[r2SCAN] RbKS5 in Cm: bulk modulus = 8 GPa
[HSE06] Cu2ZnGeS2Se2 in C2: mean distance d_avg of the 4 nearest atoms from the Zn site = 2.429 Å
[rVV10] C10H12N2 in Cc, at 1 GPa (remark: doubtful: the cell isn't fully relaxed): lowest zone-center optical phonon frequency (negative if imaginary) = 27.26 1/cm
[PBEsol] RuFeIr4 in Pmmm: average volume per atom = 13 Å³/atom
[HSE06] RbLiZrF6 in P312 (remark: doubtful): m_h* (harmonic average over directions) = 6.329 m₀
[SevenNet-0 (machine-learned potential)] EuLi4P3 in P4/mmm (remark: without LO-TO splitting): highest phonon wavenumber at q = 0 (without LO–TO splitting) = 422 1/cm
[LDA] MgMn2Cl6 in C2/m (remark: not the ground state; doubtful): conduction-band effective mass = 1.86 m₀
[optB86b-vdW] Mo4NiGaS8 in F-43m, in the Cr4NiGaS8 lattice: calculated band gap = 0.0 eV
[PBEsol+D3(BJ)] C4H12F4O2Se2Sn2 in P-1, P = 1.5 GPa: m_h* (harmonic average over directions) = 1.988 m₀
[DD-r²SCANH] C6H12N2PdS4 in P-1, at 1.5 GPa: calculated E_g^dir = 4.461 eV
[PET-OMat-S (machine-learned potential)] Ti2WSi3C6 in P3m1 (remark: without LO-TO splitting): highest phonon wavenumber at q = 0 (without LO–TO splitting) = 779 1/cm
[EAM (force field)] CuPtAl12 in R-3: VRH shear modulus G = 37.83 GPa, Young's modulus E in the Hill approximation = 97.23 GPa, second-order elastic constant C11 = 129.5 GPa, second-order elastic constant C12 = 51.26 GPa, second-order elastic constant C13 = 45.79 GPa, second-order elastic constant C33 = 134.2 GPa
[HSE12s] CsKInBi in R3m, P = 0.5 GPa: calculated band gap = 0.6 eV
[PET-OMat-S (machine-learned potential)] Sn4PbSe5 in I4/m: lowest zone-center optical phonon frequency (negative if imaginary) = -39.10 1/cm
[r²SCAN+D3(BJ)] C14H12N2O4 in P-1 (remark: doubtful: two programs disagree under rVV10): a-axis length = 3.762 Å; vs expt.: a = 3.804, b = 8.874, c = 9.876 Å (single crystal, 150 K, single-crystal diffraction, on the paper's own axes)
[PBEsol] Hf2Zr2CrN5 in Immm, spins ferromagnetic: bulk modulus = 263 GPa
[BEEF-vdW] TbPtBi in F-43m: average volume per atom = 27 Å³/atom
[rev-vdW-DF2] AsCl3 in R-3, P = 3 GPa (remark: without LO-TO splitting): highest phonon wavenumber at q = 0 (without LO–TO splitting) = 350 1/cm
[r2SCAN] PuGe in Pnma, under biaxial strain of +1.5% in the (100) plane: calculated band gap = 0.0 eV
[MN15-L] alpha-Mn2O3 in Ia-3: magnetization M = 1.6 μB per atom
[PET-MAD-S 1.6 (machine-learned potential)] Cu2Au2Sn in P3m1 (remark: without LO-TO splitting): highest phonon wavenumber at q = 0 (without LO–TO splitting) = 189 1/cm
[r2SCAN] Mn5Au in Cmmm: DOS within ~0.4 eV of E_F = 0.648 states/eV per atom, VRH shear modulus G = 47.53 GPa, Young's modulus E in the Hill approximation = 120.9 GPa, highest spin magnetic moment among all atomic sites = 4.255 μB, Poisson's ratio (Hill) = 0.272, longitudinal sound speed in the polycrystalline material = 4.217 km/s
[r2SCAN] Y2O in I41/amd: mass density = 5.317 g cm⁻³, average nearest-neighbor distance = 2.385 Å, a-axis length = 4.753 Å, c lattice constant = 10.72 Å, mean distance d_avg of the 3 nearest atoms from the Y site = 2.418 Å
[TM] Cu8Ag3 in C2/m (remark: doubtful: it includes the strain energy of another functional's geometry): E_form = 0.1 eV atom⁻¹
[r2SCAN] K2O in Pnma: E_form = -1.2 eV atom⁻¹; vs expt.: K2O (cubic, Fm-3m): formation enthalpy -363 kJ/mol, or -1.25 eV/atom
[r2SCAN] CsIn2P in I4_1/amd: E_form = 0.3 eV atom⁻¹
[PBEsol+DMFT] LiLuNiGe in F-43m: calculated band gap = 0.6 eV
[optB88-vdW] PdNb2S6 in C2/m, P = 1 GPa: DOS within ~0.2 eV of E_F = 0.170 states/eV per atom
[rVV10] TaNbPdSe6 in Cm: E_form = -0.6 eV atom⁻¹
[CHGNet 0.3.0 (machine-learned potential)] La3Y2LuO9 in P3m1, -1.5% biaxial strain in the (10-10) plane: strain energy per atom = 0.600 meV per atom, direction-averaged in-plane stress σ_ip (positive for tension) = -0.657 GPa
[PET-MAD-S 1.6+D3(BJ) (machine-learned potential)] Sc2H2IBr3 in P3m1: bulk modulus = 35 GPa
[r²SCAN+rVV10] Ta2WVSe8 in P3m1, in the Ta2WVS8 lattice: average nearest-neighbor distance = 2.516 Å, mean distance d_avg of the 3 nearest atoms from the Se site = 2.516 Å